First-principles data

Formula & Space group & Case & Method & Calculated electronic band gap [eV] & experiment \\
\hline
palladium telluride PdTe2 & P-3m1, trigonal & (10-10)-oriented surface, film thickness 14.2 Å & rev-vdW-DF2 & 0.00 & bulk PdTe2 (P-3m1): band gap = 0 eV (a metal, no gap) \\